tetragonal Mg4GeSe5 [I4/m], ε_biax = +0.5% in the (001) plane / DFT-PBEsol (remark: without LO-TO splitting) / maximum zone-center phonon frequency (no LO-TO splitting): 227 cm⁻¹
alpha-N [Pa-3], at 4.5 GPa / PBEsol+D3(BJ) (remark: without LO-TO splitting) / maximum zone-center phonon frequency (no LO-TO splitting): 2373 cm⁻¹; vs lab value: N2 (Pa-3) at ambient pressure: highest zone-centre phonon 2328 cm⁻¹ (Raman)
monoclinic PbCd3Se2Te2 [Cm] / DFT (r2SCAN) (remark: without LO-TO splitting) / maximum zone-center phonon frequency (no LO-TO splitting): 143 cm⁻¹
trigonal KCdBiCl6 [P312] / PET-OMAD-S (machine-learned potential) (remark: without LO-TO splitting) / maximum zone-center phonon frequency (no LO-TO splitting): 243 cm⁻¹
Hg4OTe3 [P3m1] / MACE-MPA-0 (machine-learned potential) (remark: without LO-TO splitting) / maximum zone-center phonon frequency (no LO-TO splitting): 431 cm⁻¹
rhombohedral Y2CBr2 [R-3m], +2.4% shear, axes [11-20] and [0001] / HSE06+D3 (remark: without LO-TO splitting) / maximum zone-center phonon frequency (no LO-TO splitting): 523 cm⁻¹
cubic Au6SnSb [Fm-3m] / PET-OMat-S (machine-learned potential) (remark: without LO-TO splitting) / maximum zone-center phonon frequency (no LO-TO splitting): 115 cm⁻¹
monoclinic TaMoW2 [P2/m] / DFT-PBEsol (remark: without LO-TO splitting) / maximum zone-center phonon frequency (no LO-TO splitting): 240 cm⁻¹
monoclinic TaSn3S5Se3 [Pm] / r2SCAN+rVV10 (remark: without LO-TO splitting) / maximum zone-center phonon frequency (no LO-TO splitting): 336 cm⁻¹
tetragonal HfAg2 [P4/nmm] / hybrid DFT (HSE06) (remark: without LO-TO splitting) / maximum zone-center phonon frequency (no LO-TO splitting): 165 cm⁻¹
tetragonal Ti2Pt2NiCuAl2 [P-4m2], external pressure of 5 GPa / DFT (r2SCAN) (remark: without LO-TO splitting) / maximum zone-center phonon frequency (no LO-TO splitting): 353 cm⁻¹
tetragonal GaAl2P2Sb [I-4m2] / PBEsol+D3 (remark: without LO-TO splitting) / maximum zone-center phonon frequency (no LO-TO splitting): 419 cm⁻¹
triclinic BiP3O4F4 [P1] / r2SCAN+D3(BJ) (remark: without LO-TO splitting) / maximum zone-center phonon frequency (no LO-TO splitting): 1072 cm⁻¹
rhombohedral Au2GaSb [R3m] / DFT-PBEsol (remark: without LO-TO splitting) / maximum zone-center phonon frequency (no LO-TO splitting): 148 cm⁻¹
Ag2AlBS4 [I-4] / MACE-MPA-0 (machine-learned potential) (remark: without LO-TO splitting) / maximum zone-center phonon frequency (no LO-TO splitting): 540 cm⁻¹
cubic Zn2PbO4 [Fd-3m], constrained to the Ni2PbO4 lattice / DFT-PBEsol (remark: without LO-TO splitting) / maximum zone-center phonon frequency (no LO-TO splitting): 640 cm⁻¹